First-principles data

formula & space group & system & functional & remark & result & experiment \\
\hline
matlockite-type BaFBr & - & - & PBEsol+D3(BJ) & - & V/N 23.8 Å³/atom & volume 25.20 Å³/atom (diffraction) \\
Zn2HfSnO6 & R3 & -1% biaxial strain in the (0001) plane & DFT (PBEsol) & doubtful & strain along the (0001) plane normal 0.970 % & - \\
orthorhombic HfNb$_{3}$O$_{8}$ & Immm & -2% (001) biaxial strain & MACE-MPA-0 (machine-learned potential) & - & energy difference ΔE with respect to the unstrained lattice 15.43 meV per atom; mean in-plane normal stress in the tension-positive convention -10.64 GPa & - \\
rutile-type SiO$_{2}$ & - & - & DFT (PBE) & - & ρ$_{calc}$ 4.133 g/cc; mean NN distance 1.774 angstrom; a 4.236 angstrom; c 2.690 angstrom; average distance from the Si site to its 6 nearest neighbors 1.796 angstrom & density 4.28 g/cm³ (stishovite, ambient conditions), a = 4.18, c = 2.66 Å (stishovite, 298 K) \\
hcp Co & P63/mmc & - & r2SCAN meta-GGA & - & net magnetic moment μ 1.69 μB/atom & saturation moment per atom 1.72 μB (from saturation magnetisation) \\
tetragonal Ba$_{2}$MnFeO$_{6}$ & P4/mmm & +3% biaxial (001) strain at constant perpendicular cell length & DFT (PBEsol) & - & net magnetic moment μ 0.69 μB/atom & - \\
trigonal In$_{2}$GaAs$_{3}$ & P3m1 & - & PET-OMat-S (machine-learned potential) & - & V/N 27.7 Å³/atom & - \\
rhombohedral ordered NaTa$_{0.5}$Nb$_{0.5}$O$_{3}$ & R3 & -1% (0001) biaxial strain & HSE06@PBE & - & computed E$_{gap}$ 4.78 eV & - \\